Simulation summary

cubic SeSn (space group F-43m)
functional: PET-OMAD-S (machine-learned potential)
average volume per atom: 36.7 Å^3/atom
measured: SeSn (Fm-3m): volume = 27.27 Å³/atom (diffraction)

ilmenite-type LiNbO3 (space group R-3), +2.4% biaxial strain parallel to (0001)
functional: PBEsol
a: 5.320 Å
lattice constant c: 14.09 Å
ρ: 4.266 g/cm3
⟨dNN⟩: 1.959 Å
min. O–1NN distance: 1.897 Å
distance from oxygen to the furthest atom in its first coordination sphere: 2.264 Å
measured: unstrained LiNbO3 (R-3): a = 5.212, c = 14.356 Å (powder, Powder X-ray Rietveld refinement); unstrained LiNbO3 (R3c): density = 4.6 g/cm³

tetragonal O4Pb3Zn (space group I4mm)
functional: HSE06@PBE
calculated energy gap: 2.92 eV

tetragonal O2SnZn (space group P4/nmm)
functional: SCAN
electron effective mass: 0.36 m_0

orthorhombic HfPb3S9Ti2 (space group Cmmm)
functional: rVV10
remark: doubtful: it includes the strain energy of another functional's geometry
ΔHf: -0.99 eV atom⁻¹

AuInSn (space group Amm2)
functional: PET-OMAD-S (machine-learned potential)
isotropic shear modulus μ (Hill approximation): 7.77 GPa
VRH Young's modulus: 22.44 GPa
ν_VRH: 0.445
aggregate compressional wave velocity VP: 2.807 km/s
aggregate shear-wave velocity VS: 0.884 km/s
Debye temperature (elastic): 104.0 K

rhombohedral ordered Mg0.2Zn0.8O (space group R3m)
functional: MACE-MPA-0+D3(BJ) (machine-learned potential)
remark: without LO-TO splitting
highest phonon wavenumber at q = 0 (without LO–TO splitting): 566 cm^-1

hexagonal ordered AlSe0.5S0.5 (space group P-6m2)
functional: PBE+D3(BJ)
remark: doubtful: the result may have an error that comes from the set-up or the analysis
electron effective mass: 0.81 m_0